Simulation summary

compound; symmetry; system; method; remark; result; expt.
C12H14N4O6Cd; P-1, no. 2; -; DD-r²SCANH; -; computed direct band gap 6.006 eV; -
titanite-type CaGe2O5; C2/c, no. 15; at 16 gigapascals; HSE; -; "computed direct band gap 5.550 eV; median energy of optical excitations 12.91 eV"; -
ordered In0.25Ga0.75P; P3m1, no. 156; -; HSE; -; computed direct band gap 1.736 eV; -
double perovskite WCdBa2O6; -; at 6 gigapascals; TASK; -; computed direct band gap 4.036 eV; -
Ti6Ga2S; Fm-3m; -; HISS+SOC; doubtful: the gap is so narrow that the bands may be crossed or inverted; computed direct band gap 0.028 eV; -
Mg2CsI5; C2, no. 5; -; HSE; -; computed direct band gap 4.600 eV; -
HgBaAsF; P4/nmm, no. 129; at 1.5 gigapascals; HSE; -; computed direct band gap 0.271 eV; -
HfLa2SrO6; R-3, no. 148; -; RS-DDH; -; computed direct band gap 6.385 eV; -
Zn2Ga2S5; P63/mmc; -; WC; -; computed direct band gap 0.893 eV; -
B-V2O5; C2/c; -; evGW0@r²SCAN; -; computed direct band gap 2.905 eV; V2O5 (Pmmn): smallest direct gap 2.3 eV (powder, diffuse reflectance)
B2PAs; R3m, no. 160; biaxial ε_∥ = -1.2%, (10-10) plane; GLLB-SC; -; computed direct band gap 3.305 eV; -
Mg6Te5Se; C2/m, no. 12; shear strain of +2.4% between the [001] and [010] directions; HSE; -; "computed direct band gap 1.181 eV; directional harmonic mean hole mass ⟨1/m_h*⟩⁻¹ 0.329 m_0; E(ε) − E(0) 1.573 meV per atom; shear stress τ 0.836 GPa"; -